Calculated properties

With mBJ, we obtain for rutile PtO2 in P42/mnm a calculated difference between the lowest direct gap and the fundamental band gap in mBJ of 0.00 eV. Calculations on NiMn2S3 in #193 with r2SCAN+rVV10 yield a crystal density of 4.58 g/cm³, a decomposition energy ΔEd (compound minus competing phases) of 59 meV atom⁻¹ and an E_coh per atom of 4.35 eV/atom. Calculations on MnCuP in #131 (transition: Néel) with PBE+U linear response yield a paramagnetic Curie temperature θp from linear-response theory of -1868 K. Calculations on LaY2GaO6 in #36 (temperature: 300) with Boltzmann equation in PET-MAD, on a structure that the potential relaxed and DFT didn't yield an average κL at 300 K (MLIP, BTE) of 3.22 W/m-K and a MLIP-predicted mean relative line width of the phonon modes at 300 K from the Peierls-Boltzmann equation of 3.0 %. With r2SCAN+U, we obtain for Mn2Cl5 in #4 a crystal density of 2.88 g/cm³ and a decomposition energy ΔEd (compound minus competing phases) of 27 meV atom⁻¹. With r2SCAN, we obtain for ScSn2 in I41/amd a crystal density of 6.64 g/cm³, a decomposition energy ΔEd (compound minus competing phases) of -10 meV atom⁻¹, an E_coh per atom of 3.99 eV/atom and a Fermi-level density of states of 0.47 per eV per atom. Calculations on BaCrSiO4 in #31 with r2SCAN+U yield a heat of formation of -2.78 eV/atom. Calculations on cotunnite-type PbBr2 in Pnma with HSEsol yield a calculated band gap Eg of 3.94 eV. Measurements on PbBr2 (Pnma) find an optical gap of 3.93 eV (8 K, two-photon excitation spectroscopy). Calculations on LiFeO2 in #58 with HSE06 yield a mean atomic volume of 8.6 Å3/atom. With r2SCAN+rVV10, we obtain for TlYZrS6 in #44 a net magnetic moment μ of 0.00 μ_B/atom. With PBE, we obtain for NaVCl3 in #182 a heat of formation of -1.48 eV/atom. Calculations on Fe2NiIrPt in #8 with r2SCAN yield a decomposition energy ΔEd (compound minus competing phases) of 106 meV atom⁻¹ and a Fermi-level density of states of 0.60 per eV per atom. With r2SCAN+rVV10 with independent particles and HSE06's gap, we obtain for Ca5SnBr6 in #12 (gap: HSE06, wavelength: 589, thickness: 500) an ion-clamped dielectric constant within the independent-particle approximation (IPA) of 4.71. Calculations on Cs2RhH5 in #63 with HSE06 yield a calculated band gap Eg of 2.39 eV. Calculations on NiSO4·H2O in C2/c with r2SCAN+U yield a heat of formation of -1.42 eV/atom. Calculations on La2AuIn in Fm-3m with r2SCAN yield a crystal density of 8.35 g/cm³, an E_coh per atom of 4.09 eV/atom and a Fermi-level density of states of 0.647 per eV per atom.